Computed values

Task: estimate the r2SCAN+rVV10 result for NiThAsN [P4/nmm, tetragonal].
Answer: mass density 9.30 g cm⁻³, energy relative to competing phases -119 meV atom⁻¹, cohesive energy 6.10 eV atom⁻¹ and density of states at the Fermi energy 0.38 per eV per atom

Q: What does Boltzmann equation in PET-MAD, on a structure that the potential relaxed and DFT didn't give for CuBeScS3 [R-3m] (temperature: 300)?
A: The mean LTC at room temperature (phonon Boltzmann equation, machine-learned force field) is 6.80 W/(m K), the directionally averaged lattice thermal conductivity κ_L of the isotopically pure crystal at room temperature from the phonon BTE with an ML potential is 6.86 W/(m K), the mean ratio of phonon linewidth to phonon frequency at room temperature from the Boltzmann equation with MLIP force constants is 2.1 %, the proportion of lattice thermal conductivity due to interband phonon tunnelling at room temperature (Boltzmann transport, machine-learned interatomic potential) is 6 %, the relative contribution of four-phonon processes to the scattering of heat-carrying modes at room temperature, from the Boltzmann transport equation with a machine-learned potential is 8 % and the Λ_50 at room temperature (phonon BTE, MLIP) is 20.2 nm.

Task: estimate the r2SCAN+rVV10 result for Li2SiO3 (dilithium metasilicate) [Cmc2_1, orthorhombic] (remark: without LO-TO splitting).
Answer: maximum zone-center phonon frequency (no LO-TO splitting) 1039 cm⁻¹

Task: estimate the r2SCAN+rVV10 result for Cs2Mo2O7 [P21/c].
Answer: magnetic moment 0.00 μB/atom

Q: What does r2SCAN+rVV10 give for Bi3Pd2Sc3 [P3m1, trigonal]?
A: The E_form is -0.86 eV atom⁻¹.

Task: estimate the HSE result for GaSe (gallium monoselenide) [R3m, rhombohedral].
Answer: volume 27.8 Å^3/atom
As measured, GaSe (P63/mmc) has a volume of 24.24 Å³/atom (diffraction).

Task: estimate the r2SCAN+rVV10 result for BiNaO2 [C2/c, monoclinic].
Answer: effective hole mass m_h* along the direction of largest mass 2.77 m_e, energy separation between the highest and second-highest valence bands at the VBM k-point 0.67 eV, smallest vertical gap to the next band up among states near the conduction band edge 1.55 eV, minimum splitting between the top two valence bands near the VBM 0.63 eV and average effective mass of the heavier carrier 0.78 m_e

Task: estimate the r²SCAN result for CsSnF3 [R3m].
Answer: optical dielectric constant 2.69, lowest zone-centre optical mode frequency 17 cm⁻¹ and frequency of the highest optical mode at the Γ point (LO–TO splitting included) 457 cm⁻¹

Task: estimate the GGA-PBEsol result for ZrHfS [P-6m2, hexagonal].
Answer: resistivity of a square wire of width 8 nm at room temperature 53.3 μΩ-cm

Task: estimate the GGA-PBEsol result for Pd4RbH3 [P4/mmm, tetragonal].
Answer: E_form 0.09 eV atom⁻¹

Task: estimate the r²SCAN result for CuAlO2 [R-3m].
Answer: volume 9.2 Å^3/atom
In experiments on it, the volume is 10.04 Å³/atom (diffraction).

Q: What does HSE give for GaLuSeS [R3m, rhombohedral]?
A: The calculated band-gap energy is 1.41 eV.